Simulation summary

With PET-OMat-S (machine-learned potential), we obtain for Cu1 Ni1 Sc1 (space group I4mm) (remark: without LO-TO splitting) a highest optical phonon frequency at Γ of 255 cm-1.
With hybrid DFT (HSE06), we obtain for Cr substituting for Si in CoNiSi (space group Pnma) (1 in 8) (remark: doubtful: it includes the strain energy of another functional's geometry) an energy of substitution of 3.68 eV.
With DFT (r2SCAN), we obtain for Au3 In2 Ni4 (space group C2/m) a ρ of 13.14 g cm⁻³, an average nearest-neighbor distance of 2.639 angstrom, an a-axis length of 8.024 angstrom, a b lattice parameter of 4.107 angstrom, a c of 8.186 angstrom and a lattice parameter β (conventional cell) of 98.69 °.
Calculations on the neutral Te_{i} defect in ordered PbSe0.5Te0.5 (space group Pmm2) (32-atom cell) with TPSSh yield a computed largest gap near E_F of 0.755 eV and a computed occupied-unoccupied gap of 0.755 eV. Measurements on undoped PbSe0.5Te0.5 (alloy, Fm-3m) find a band gap of 0.3 eV (300 K, optical gap).
With r²SCANh, we obtain for double perovskite La2CoPtO6 a computed largest gap near E_F of 2.606 eV, a computed occupied-unoccupied gap of 2.606 eV and a highest spin magnetic moment among all atomic sites of 2.620 μB. In experiments on it, the ordered moment is 2.8 μB (monoclinic double perovskite, for Co, 12 K, neutron powder diffraction).
With PET-OMat-S (machine-learned potential), we obtain for ordered Mg0.5Hg0.5S (space group Pna2_1) a K_0 of 53 GPa.
With HSE12s, we obtain for Ag2Cu3F8 (space group C2/m) a highest spin magnetic moment among all atomic sites of 0.884 μB.
With DFT (LDA), we obtain for the Ag2 Hg1 I2 S1(1 0 0) surface (space group Cmc2_1) (20.3 Å film) an E_vac − E_VBM of 6.02 eV.
With OFR2, we obtain for the neutral Zn_{Sb} defect in Rh4 Sb1 Zn3 (space group I4/mmm) (32-atom cell) an electronic density of states near the Fermi level (within about 0.4 eV) of 0.330 states/eV per atom.
Calculations on B-Nb2O5 with SevenNet-0+D3(BJ) (machine-learned potential) yield a volume per atom of 12.3 A^3/atom. As measured, it has a volume of 11.91 Å³/atom (diffraction).
Calculations on the Fe2 Ir1(1 0 0) surface (space group C2/m) (16.7 Å film) with DFT-PBEsol yield a specific surface energy of 3.00 J/m2.
Calculations on the Cd_{Al} defect in Al2 C1 Ga1 (space group P6_3/mmc) (1 in 36) with HISS yield an electronic density of states near the Fermi level (within about 0.4 eV) of 0.151 states/eV per atom.